Computed values

Compound  Symmetry  Case  Theory  Remark  Theoretical E_gap [eV]  lab value
tetragonal PbZrO3 (PZO)  I4/m  -  HSE06@PBE  -  3.53  -
rutile tin dioxide  -  (001)-plane biaxial strain: -2%  GW (G₀W₀@PBE)  -  2.00  unstrained SnO2 (rutile, P42/mnm): band gap = 3.8 eV (powder, UV-vis-NIR diffuse reflectance)
orthorhombic GaK2NaP2  Ibam  uniaxially strained by -1.5% along [010]  PBE  -  1.35  -
trigonal N2VZr  P-3m1  (0001)-plane biaxial strain: -1.5%  LDA  -  0.00  -
monoclinic Al2GaP3  Cc  (001)-plane biaxial strain: +3%  HSE06@PBE  -  2.09  -
Fe5Mn  P-3m1  -  PBEsol  doubtful  0.00  -
RbScNiN2  P-4m2  -  PBE  -  0.00  -
trigonal HfN2Nb  P3m1  -  PBE  -  0.00  -